Q: What does PBEsol+DMFT give for Ta2VWN4 (space group No. 156) (ε_biax = -1.2% in the (0001) plane)?
A: The largest lasting moment of a d shell in the paramagnet is 0.051 μB, the largest instantaneous moment of a d shell is 1.683 μB and the mass enhancement of the quasiparticles is 1.053.

Task: estimate the r2SCAN result for Fe2MnB2 (space group No. 127).
Answer: net moment 1.40 μB per atom

Task: estimate the HISS result for IrAl8 (space group I4/mmm) (-2.25% biaxial strain in the (110) plane, other dimensions held).
Answer: theoretical band gap 0.00 eV

Q: What does PBEsol give for YScO4 (space group Cm) (-0.5% biaxial strain in the (001) plane)?
A: The theoretical smallest direct gap is 3.547 eV.

Task: estimate the LAK result for TiSnSe4O12 (space group P-1) (remark: doubtful: it includes the strain energy of another functional's geometry).
Answer: energy of formation -1.49 eV per atom

Task: estimate the N12 result for hexagonal zinc telluride (space group No. 186) (ε_biax = -0.8% in the (10-10) plane).
Answer: volume 27.9 Å³ per atom
Experiment gives unstrained ZnTe (P63mc) a volume of 27.59 Å³/atom (diffraction).

Q: What does N12 give for Hf2FeIr3 (space group No. 65) (+1.5% uniaxial deformation along [001], cell otherwise fixed)?
A: The net moment is 0.31 μB per atom.

Task: estimate the HSE06 result for Sr2PtZn (space group No. 160).
Answer: theoretical band gap 0.00 eV

Q: What does HSE06+D3 give for ruthenium tetraoxide (RuO4) (space group No. 15) (+2% (001) biaxial strain, out-of-plane dimension fixed)?
A: The theoretical band gap is 3.94 eV.

Task: estimate the HSE06 result for Ni3N2 (space group No. 167) (remark: doubtful: it relaxed to a cell whose proportions differ from the given one's by over 8%).
Answer: lowest optical phonon at the zone centre (negative if imaginary) -246.5 cm⁻¹

Q: What does r2SCAN give for Y3Ru2In (space group No. 123) (uniaxially strained by +1% along [100])?
A: The theoretical band gap is 0.00 eV.

Task: estimate the HISS result for Co7Ni5 (space group No. 25) (uniaxially strained by +1% along [001]).
Answer: density of states within about 0.4 eV of the Fermi level 0.246 states/eV per atom, spin polarisation near the Fermi level -12.36 % and largest spin moment on one atom 2.316 μB

Task: estimate the PBEsol result for KClF6 (space group No. 166).
Answer: theoretical band gap 3.12 eV

Q: What does r2SCAN+D3(BJ) give for C6H4FNO (space group P21) (remark: doubtful)?
A: The hole mass (harmonic mean over directions) is 2.576 m_e.

Q: What does MACE-MPA-0+D3(BJ) (machine-learned potential) give for C4H4Br2HgN2 (space group C2/c) (remark: doubtful: it relaxed to a cell whose proportions differ from the given one's by over 8%)?
A: The energy of formation is -0.16 eV per atom.

Q: What does PET-MAD-S 1.6+D3(BJ) (machine-learned potential) give for C4H6N4O3S2 (space group No. 2)?
A: The volume is 10.6 Å³ per atom.
Measurements on it find a volume of 10.81 Å³/atom (100 K, diffraction).

Task: estimate the GFN1-xTB (tight binding) result for Si2CN4 (space group No. 41) (uniaxially strained by -1% along [010]).
Answer: mean electron mass 1.64 electron masses

Task: estimate the r2SCAN result for Ti5In (space group No. 65) (uniaxially strained by +0.75% along [010]).
Answer: lattice constant a 4.142 Å, lattice constant b 12.64 Å, lattice constant c 4.092 Å, density 5.489 g/cm³, mean distance to the nearest neighbour 2.869 Å and shortest distance from In to its first shell of neighbours 2.911 Å

Task: estimate the r2SCAN result for chalcopyrite CuTlTe2 (shear strain of +3.38% between the [100] and [001] directions).
Answer: mean distance to the nearest neighbour 2.654 Å, shortest distance from Te to its first shell of neighbours 2.569 Å and longest distance from Te to its first shell of neighbours 2.583 Å

Q: What does HSE06 give for Hf2NbSb (space group P4/mmm)?
A: The theoretical band gap is 0.00 eV.

Q: What does HSE06 give for Pt2Au (space group Fd-3m)?
A: The volume is 16.9 Å³ per atom.

Task: estimate the TM result for L10 TiRh (uniaxially strained by +1.5% along [001]) (remark: doubtful: the average over energy may be far from the value at the Fermi level itself, and can even change the other way).
Answer: density of states within about 0.2 eV of the Fermi level 1.200 states/eV per atom

Q: What does PBEsol give for Cs2CeBr6 (space group No. 164) (cell parameters taken from Cs2CeCl6)?
A: The elastic constant C33 is 47.64 GPa, the elastic constant C44 is 10.73 GPa, the Poisson's ratio (Hill average) is 0.318, the longitudinal speed of sound in a polycrystal is 2.959 km/s, the transverse speed of sound in a polycrystal is 1.528 km/s and the elastic Debye temperature is 160.8 K.

Q: What does r2SCAN give for Ti4Se3S (space group C2)?
A: The mean distance from the Ti site to its 6 nearest neighbours is 2.570 Å.

Task: estimate the LDA result for Ba3ZnAs2O (space group P4/mmm) (at 1 GPa).
Answer: hole mass (harmonic mean over directions) 0.247 m_e

Q: What does r2SCAN give for Fe2Ni9As (space group No. 123) (pressure: 5 GPa)?
A: The net moment is 0.97 μB per atom.

Q: What does PBEsol give for ordered SrMn2Si1.5Ge0.5 (space group No. 38)?
A: The density of states within about 0.2 eV of the Fermi level is 0.579 states/eV per atom, the spin polarisation near the Fermi level is -29.91 % and the largest spin moment on one atom is 2.007 μB.

Task: estimate the r2SCAN result for NiAl7 (space group No. 139).
Answer: volume 14.8 Å³ per atom

Task: estimate the evGW0@PBEsol result for Ge2H12B2N2 (space group P21/c) (at 4 GPa).
Answer: theoretical band gap 5.47 eV

Task: estimate the SevenNet-l3i5 (machine-learned potential) result for NaRhF6 (space group No. 148) (remark: without LO-TO splitting).
Answer: top optical phonon 583 cm⁻¹

Task: estimate the LDA result for monostrontium ruthenate (SrRuO3) (space group No. 140) (pressure: 3 GPa).
Answer: theoretical band gap 0.00 eV
As measured, SrRuO3 (Pnma) at ambient pressure has a band gap of 0 eV (a metal, no gap).

Q: What does PET-OMAD-S+D3(BJ) (machine-learned potential) give for gray As (space group R-3m) (-2% uniaxial strain along [1-100]) (remark: doubtful: it relaxed to a cell whose proportions differ from the given one's by over 8%)?
A: The lowest optical phonon at the zone centre (negative if imaginary) is 138.3 cm⁻¹.